| crystal | symmetry | system | method | computed smallest direct gap [eV] | experimental value |
|---|---|---|---|---|---|
| AlCl3 | R-3c | - | GW (G0W0 from PBE) | 5.405 | - |
| HfZr2TiO8 | P-4m2 | - | DFT (PBEsol) | 2.338 | - |
| Al2SeS | P-3m1 | - | HSE06@PBE | 3.131 | - |
| SnZnTe2 | - | sheet, +1.5% biaxial strain in its plane | HSE06@PBE | 1.898 | - |
| RbAlO2 | Fd-3m | - | HSE06@PBE | 4.982 | - |
| KLaZr2O6 | Amm2 | - | AM05 | 3.333 | - |
| NaCu7O4 | P2/m | - | r2SCAN meta-GGA | 0.971 | - |
| Ga2TeSe | R3m | -3.6% biaxial strain in the (0001) plane, other dimensions held | HSE06@PBE | 1.701 | GaTe0.5Se0.5 (alloy, monoclinic, C2/m): band gap 1.8 eV (nanostructure, photoluminescence) |
| La2ZnTiO6 | Fm-3m | - | DFT-LDA | 2.590 | La2ZnTiO6 (P21/c): band gap 3.9 eV (powder, diffuse reflectance) |
| wurtzite AlSb | P63mc | - | HSE06@PBE | 1.571 | AlSb (F-43m): smallest direct gap 2.2 eV |
| GaBP2 | R3m | +2% equibiaxial strain in (0001), other strain components zero | DFT-LDA | 0.985 | - |
| Ge2Si3 | R3m | +2.4% biaxial strain in the (0001) plane, other dimensions held | DFT (PBEsol) | 0.414 | - |
| Li3Bi2PS6 | P-3m1 | - | rev-vdW-DF2 | 0.542 | - |
| MgCd2HgTe4 | Cm | - | HSE06@PBE | 1.462 | - |
| PbSnF4 | C2221 | -2% biaxial strain in the (010) plane | r2SCAN meta-GGA | 3.495 | unstrained PbSnF4 (fluorite, Fm-3m): band gap 3.5 eV (quenched to room temperature) |
| beta-H2CdO2 | - | +0.5% isotropic strain within the (0001) plane | HSE06@PBE | 3.717 | - |